Calculated properties

- ordered Na₀.₅Li₀.₅Ca₃N (#187): PBEsol heat of formation -0.5 eV/atom
- BiScSe2Te (R3m): PBE+D3(BJ) heat of formation -0.9 eV/atom
- NaIn (Pm-3m): PET-OMAD-S (machine-learned potential) heat of formation -0.1 eV/atom
- SnTiO₄ (#31): MACE-MPA-0 (machine-learned potential) heat of formation -2.5 eV/atom
- SnSi₅ (#44): PBEsol heat of formation 0.1 eV/atom
- In4GaB3Al2Sb10 (C2): PET-OMat-S (machine-learned potential) heat of formation 0.1 eV/atom
- rutile GeO2 (P42/mnm): LDA heat of formation -2.0 eV/atom; vs observed: formation enthalpy = -580.1 kJ/mol (298.15 K)
- Sc4Au4Sn3Ge (P-43m): PBEsol heat of formation -0.8 eV/atom
- ordered Hf₀.₇₅Ti₀.₂₅Si₀.₅Ge₀.₅ (#69): PET-OMat-S (machine-learned potential) heat of formation -0.4 eV/atom
- NbReSi₄ (#12): PBEsol (remark: doubtful: it includes the strain energy of another functional's geometry) heat of formation -0.5 eV/atom
- Sn₂GeTe₆, two-dimensional crystal: PBEsol heat of formation 0.0 eV/atom
- RuPdSi4 (R-3m): MACE-MPA-0 (machine-learned potential) heat of formation -0.3 eV/atom